According to PBE+U, W2NiCsO8 (P-3m1, no. 164) has a mean atomic volume of 20.4 Å3/atom. According to DFT (PBEsol), simple cubic Bi has a mean atomic volume of 33.5 Å3/atom. Experiment gives Bi (R-3m) a volume of 35.07 Å³/atom (78 K, diffraction). According to DFT (PBEsol), Ni4N (Pm-3m) (+1% biaxial strain in the (110) plane, other dimensions held) has a near-Fermi-level density of states (DOS, window half-width ≈ 0.2 eV) of 1.557 states/eV per atom, a spin polarization ratio near the Fermi energy of -50.14 %, a maximum site-projected spin moment of 0.677 Bohr magnetons, a strain-induced change in total energy of 2.511 meV/atom and an average in-plane stress (tensile positive) of 4.931 GPa. At the DFT (PBE) level, NiCo7Fe8 (P4/mmm, no. 123) ((001) in-plane biaxial strain of -0.5%) shows a total magnetic moment per atom of 2.23 μB/atom.